Computed values

When a two-dimensional (2D) nanosheet of AgBP2S6 (both in-plane lattice constants changed by -1.5%) is calculated with MACE-MPA-0 (machine-learned potential), the lowest optical-branch frequency at the BZ center (negative for an imaginary mode) is 31.32 1/cm.
When GeC (space group R-3m) is calculated with GFN1-xTB (tight binding), the mean atomic volume is 12.9 Å3/atom.
We ran MS2 on RuCoNiSi6 (space group Imm2) (remark: doubtful: it includes the strain energy of another functional's geometry) and found that its E_form is -0.22 eV per atom.
When alpha-PbO2-type SnO2 (space group Pbcn) is calculated with MACE-MPA-0 (machine-learned potential), the mean atomic volume is 12.3 Å3/atom. As measured, SnO2 (P42/mnm) has a volume of 11.92 Å³/atom (diffraction).
When ordered Ta0.5Nb0.5N (space group P2/m) (under 12 GPa pressure) is calculated with LDA, the longest Nb–neighbour distance in the first coordination sphere is 2.195 Å and the volumetric change is -3.072 %.
When SnSi3O8 (space group Cmmm) (+2.4% uniaxial strain along [100]) is calculated with PBEsol, the εs is 14.3.
When ordered NbAs0.5P0.5 (space group P-6m2) is calculated with MACE-MPA-0 (machine-learned potential), the E_form is -0.85 eV per atom.
When CaNb2O6 (space group P4_2/mnm) (under biaxial strain of -2.4% in the (001) plane) is calculated with PET-OMAD-S (machine-learned potential), the mean atomic volume is 12.1 Å3/atom. Experiment gives unstrained CaNb2O6 (Pbcn) a volume of 12.41 Å³/atom (diffraction).